Computed values

Hf4NbC5 (space group I4/mmm) was studied in PBEsol, where its volume equals 11.9 Å³/atom. Os4GeSi3 (space group R3) was studied in PBEsol (remark: doubtful), where its hole mass (harmonic mean over directions) equals 1.025 m_e. Within PW91, TiGe2O6 (space group C222) is found to have a volume of 18.3 Å³/atom. LaNd3Zr4O14 (space group R-3m) (-3% biaxial strain in the (11-20) plane) was studied in PBEsol (remark: doubtful: the reference from which the result counts may be unsound), where its energy relative to the unstrained cell equals 11.31 meV/atom. Within PBE, CdSnF6 (space group R-3) is found to have a volume of 16.7 Å³/atom. As measured, it has a volume of 15.06 Å³/atom (diffraction). W3ReS8 (space group P-6m2) was studied in r2SCAN+rVV10, where its density of states within about 0.4 eV of the Fermi level equals 0.236 states/eV per atom. Within PBEsol, Sn5Ge3Si4 (space group P3m1) (ε_[1-100] = -3%, uniaxial) is found to have a mean transverse strain of 0.859 %. Within PBEsol, Li3PO4 (trilithium phosphate) (space group I4/mmm) is found to have a hole mass (harmonic mean over directions) of 1.402 m_e.